| Crystal | Symmetry | Case | Functional | Remark | Result | expt. |
|---|---|---|---|---|---|---|
| monoclinic Ga₅InTe₃Se₃ | Cm | -1% uniaxial strain along [010] | rVV10 | - | lowest zone-center optical phonon frequency (negative if imaginary) 40.63 cm⁻¹ | - |
| trigonal ZnPbSSe | P3m1 | - | PET-OMAD-S (machine-learned potential) | - | lowest zone-center optical phonon frequency (negative if imaginary) 49.30 cm⁻¹ | - |
| Mg2Al2Te4Se | P-3m1 | - | PET-OMAD-S+D3(BJ) (machine-learned potential) | - | lowest zone-center optical phonon frequency (negative if imaginary) 30.41 cm⁻¹ | - |
| Tl2PbGeBr6 | R3 | - | DFT (PBEsol) | - | lowest zone-center optical phonon frequency (negative if imaginary) 30.23 cm⁻¹; direction-averaged optical dielectric constant 5.945; zero-frequency electronic refractive index (directional average) 2.438 | - |
| rhombohedral Cd₆MgSe₆Te | R3m | - | PET-OMat-S+D3(BJ) (machine-learned potential) | - | lowest zone-center optical phonon frequency (negative if imaginary) 16.75 cm⁻¹ | - |
| TaW3Mo4 | Pmmm | -1.5% biaxial strain in the (100) plane | EAM (force field) | - | lowest zone-center optical phonon frequency (negative if imaginary) 96.96 cm⁻¹ | - |
| monoclinic ordered MgScMo₀.₅W₀.₅O₄ | C2/m | -1.5% uniaxial strain along [010] | DFT (PBEsol) | not the ground state | lowest zone-center optical phonon frequency (negative if imaginary) -369.2 cm⁻¹ | - |
| alpha-PbO2-type GeO₂ | - | - | r2SCAN meta-GGA | - | lowest zone-center optical phonon frequency (negative if imaginary) 199.3 cm⁻¹; Tr(κ_L)/3 at 300 K 28.61 W/mK; Tr(κ_L)/3 at 300 K with zero isotopic mass variance 29.68 W/mK | GeO2 (P42/mnm): thermal conductivity = 52.9 W/(m K) (film, 1100 nm, along c, 300 K, time-domain thermoreflectance) |
| triclinic Bi₂Cs₂O₅ | P1 | -0.75% uniaxial strain along [100] | DFT (PBEsol) | - | lowest zone-center optical phonon frequency (negative if imaginary) 37.85 cm⁻¹; direction-averaged optical dielectric constant 4.555; zero-frequency electronic refractive index (directional average) 2.134 | - |
| orthorhombic AuTiZr | Imma | - | DFT (PBEsol) | - | lowest zone-center optical phonon frequency (negative if imaginary) 40.38 cm⁻¹ | - |
| monoclinic HfKO₃ | C2/m | - | HSE06 hybrid DFT | - | lowest zone-center optical phonon frequency (negative if imaginary) 93.56 cm⁻¹ | - |
| trigonal HgGeS | P3m1 | +2.4% biaxial strain in the (0001) plane, other dimensions held | rVV10 | - | lowest zone-center optical phonon frequency (negative if imaginary) 23.31 cm⁻¹ | - |
| SrCdAsI | R-3m | +2% biaxial strain in the (0001) plane | DFT-LDA | - | lowest zone-center optical phonon frequency (negative if imaginary) 28.30 cm⁻¹ | - |
| WC-type MoP | - | +2% biaxial strain in the (11-20) plane | HISS | - | lowest zone-center optical phonon frequency (negative if imaginary) 408.4 cm⁻¹ | - |
| RbGaPH | P63mc | - | r2SCAN meta-GGA | - | lowest zone-center optical phonon frequency (negative if imaginary) 59.51 cm⁻¹; direction-averaged optical dielectric constant 5.800; zero-frequency electronic refractive index (directional average) 2.408; birefringence (n_e − n_o) -0.488 | - |
| AgZn2I5 | P1 | at 3 GPa | r2SCAN meta-GGA | - | lowest zone-center optical phonon frequency (negative if imaginary) 26.36 cm⁻¹; direction-averaged optical dielectric constant 5.093; zero-frequency electronic refractive index (directional average) 2.257 | - |
| VZn3 | P63/mmc | - | DFT (PBEsol) | - | lowest zone-center optical phonon frequency (negative if imaginary) 109.2 cm⁻¹ | - |
| rhombohedral ordered Mg₀.₂₅Hg₀.₅Zn₀.₂₅Te | R3m | - | DFT (PBEsol) | - | lowest zone-center optical phonon frequency (negative if imaginary) 18.15 cm⁻¹ | - |
| VWRhPt | Pmmm | - | HSE12s | - | lowest zone-center optical phonon frequency (negative if imaginary) 119.8 cm⁻¹ | - |
| monoclinic ordered In₁.₅Al₀.₅S₃ | Cm | - | HSE06+D3 | - | lowest zone-center optical phonon frequency (negative if imaginary) -44.03 cm⁻¹ | - |
| anatase TiO₂ | - | - | DFT (PBEsol) | - | lowest zone-center optical phonon frequency (negative if imaginary) 139.6 cm⁻¹; Tr(κ_L)/3 at 300 K 9.788 W/mK; in-plane (⊥ c) lattice thermal conductivity at 300 K 11.91 W/mK; phonon thermal conductivity along the c-axis at 300 K 5.543 W/mK; Tr(κ_L)/3 at 300 K with zero isotopic mass variance 9.820 W/mK | TiO2 (I41/amd): thermal conductivity = 13.9 W/(m K) (film, 345 nm, in the basal plane, 295 K, beam-offset time-domain thermoreflectance), thermal conductivity = 4.3 W/(m K) (film, 345 nm, along c, 295 K, time-domain thermoreflectance); TiO2 (anatase, I41/amd): thermal conductivity = 5.7 W/(m K) (300 nm polycrystalline sputtered film, through-thickness, electrical conductivity below 3 S/m, pulsed light heating thermoreflectance) |
| MgCu2SiO3Se | Cm | - | DFT (PBEsol) | - | lowest zone-center optical phonon frequency (negative if imaginary) 36.07 cm⁻¹ | - |
| tetragonal HgCu₂SiSe₄ | I4̄2m | -3% biaxial strain in the (001) plane | PET-OMAD-S (machine-learned potential) | - | lowest zone-center optical phonon frequency (negative if imaginary) 32.54 cm⁻¹ | - |
| CsScSeTe | R3m | - | DFT (PBEsol) | - | lowest zone-center optical phonon frequency (negative if imaginary) 57.19 cm⁻¹; direction-averaged optical dielectric constant 7.995; zero-frequency electronic refractive index (directional average) 2.828 | - |
| trigonal La₃P₂S | P3̄m1 | - | MACE-MPA-0 (machine-learned potential) | - | lowest zone-center optical phonon frequency (negative if imaginary) 75.04 cm⁻¹ | - |
| trigonal PtSnHf₂S₈ | P3m1 | - | r²SCAN+rVV10 | - | lowest zone-center optical phonon frequency (negative if imaginary) 17.07 cm⁻¹ | - |
| chalcopyrite NaPN2 | I-42d | - | DFT (PBEsol) | - | lowest zone-center optical phonon frequency (negative if imaginary) 148.8 cm⁻¹; direction-averaged optical dielectric constant 4.068; zero-frequency electronic refractive index (directional average) 2.017; birefringence (n_e − n_o) -0.015 | - |
| rhombohedral SnPb₃O₆ | R3̄ | -1% uniaxial strain along [11-20] | DFT (PBEsol) | - | lowest zone-center optical phonon frequency (negative if imaginary) 64.64 cm⁻¹; direction-averaged optical dielectric constant 7.542; zero-frequency electronic refractive index (directional average) 2.746 | - |
| tetragonal Pd₇V | I4/mmm | - | PET-OMAD-S (machine-learned potential) | - | lowest zone-center optical phonon frequency (negative if imaginary) 106.8 cm⁻¹ | - |
| rhombohedral HgGeCl₆ | R3̄ | - | PET-MAD-S 1.6+D3(BJ) (machine-learned potential) | - | lowest zone-center optical phonon frequency (negative if imaginary) 34.89 cm⁻¹ | - |
| trigonal Ti₂HfS₅Se | P3m1 | - | r²SCAN+D3(BJ) | - | lowest zone-center optical phonon frequency (negative if imaginary) 23.78 cm⁻¹ | - |
| cubic antiperovskite Sr₃SiO | Pm3̄m | - | r2SCAN meta-GGA | - | lowest zone-center optical phonon frequency (negative if imaginary) 69.80 cm⁻¹ | - |